Compound	Symmetry	System	Theory	Volume [Å³/atom]	expt.
CsAgS	P63/mmc	-	DFT (LDA)	27.0	-
KLiPdCl6	P312	-2.4% biaxial strain parallel to (11-20)	r2SCAN+D3(BJ)	25.2	-
Al6P5As	P3m1	at 1.5 GPa	DFT-PBEsol	20.6	-
GaAl4P2N3	C2	-	PET-OMAD-S (machine-learned potential)	13.8	-
MoNi2	Cmcm	-	SevenNet-l3i5 (machine-learned potential)	12.4	-
Mn2CoGe	F-43m	-	MS-PBEl	12.7	-
niobium diphosphide (NbP2)	C2/m	uniaxially strained by +1.2% along [010]	PET-OMat-S (machine-learned potential)	16.5	-
Ca2AuZn3	R-3m	-	vdW-DF-C09	19.4	-
Be2Cd2SeTe3	Amm2	-	MACE-MPA-0+D3(BJ) (machine-learned potential)	26.4	-
YZrB4	P6/mmm	-	HSE12	11.0	-
KSnSeS2	P1	-	DFT-r2SCAN	29.5	-
hexagonal magnesium diboride	-	uniaxially strained by +3% along [11-20]	DFT-PBEsol	9.7	unstrained MgB2 (P6/mmm): volume 9.68 Å³/atom (diffraction)